DFT-PBEsol predicts that ordered BeZn0.5Cd1.5Te3 (space group P1) has a static k value of 11.

DFT-PBEsol gives AlBAsSb (space group Pmm2) (uniaxially strained by +4.5% along [001], zero transverse strain) a DOS within ~0.2 eV of EF of 0.136 states/eV per atom, a strain energy of 19.09 meV/atom and a stress along the uniaxial loading direction (positive for tension) of 6.333 GPa.

DFT (r2SCAN) gives ordered InP0.25As0.25Sb0.5 (space group R3m) (P = 0.5 GPa) (remark: without LO-TO splitting) a highest optical phonon frequency at Γ of 302 1/cm.

PET-OMat-S (machine-learned potential) gives NaAgLiSb (space group P63mc) an elastic Debye temperature θD of 188.4 K.

DD-r2SCANH gives MgTe (space group F-43m) (-2% biaxial strain in the (111) plane) a computed lowest direct band-gap energy E_dir of 3.946 eV. In the lab, unstrained MgTe (F-43m) shows a band gap of 3.67 eV (2 K).

hybrid DFT (HSE06) gives ordered Mg0.5Cd0.25Zn0.25S (space group Amm2) a computed energy gap of 3.3 eV.

HSEsol predicts that Pd2ZrP2 (space group P-3m1) has a mean atomic volume of 16 Å3/atom.

WC gives FeSi-type BeAu (remark: doubtful: the k-mesh, or the interpolation on it, may be too coarse) a DOS within ~0.2 eV of EF of 0.237 states/eV per atom.

PET-MAD-S 1.6 (machine-learned potential) gives ordered MgS0.6Se0.2Te0.2 (space group Imm2) a bulk modulus K of 51 GPa.

revTPSS gives SnGeSi (space group P3m1) (+2% (0001) biaxial strain, out-of-plane dimension fixed) a DOS within ~0.2 eV of EF of 0.043 states/eV per atom.

DFT (r2SCAN) predicts that Cu2InFeSe4 (space group I-42m) has a DOS within ~0.2 eV of EF of 0.287 states/eV per atom, a spin polarization P close to the Fermi level of -5.99 % and a largest on-site spin moment of 3.600 μ_B.

HISS predicts that HfMoSi2C4 (space group P3m1) has a DOS within ~0.2 eV of EF of 0.241 states/eV per atom.

DFT (LDA) gives Ta4N3 (space group I4/mmm) (+1.6% uniaxial strain along [001]) a DOS within ~0.2 eV of EF of 0.324 states/eV per atom, a strain energy of 5.730 meV/atom and a stress along the uniaxial loading direction (positive for tension) of 9.841 GPa.

hybrid DFT (HSE06) gives Li2NaBrI2 (space group I4/mmm) (P = 4 GPa) a computed energy gap of 5.5 eV.

DFT (r2SCAN) predicts that TiSi2 (titanium disilicide) (space group P6422) has a density of 4.120 g cm⁻³, an average nearest-neighbour interatomic distance of 2.564 Å, an a of 4.705 Å, a lattice parameter c of 6.562 Å and a mean Ti-site bond distance (CN = 10) of 2.664 Å. When TiSi2 (Fddd) is measured, the density is 4.12 g/cm³ (X-ray density). When TiSi2 (P6422) is measured, a = 4.71, c = 6.53 Å (film, convergent-beam electron diffraction with pattern matching).

r2SCAN+SOC predicts that GaPdLaN (space group P4/nmm) has an enthalpy of formation of -1.1 eV/atom.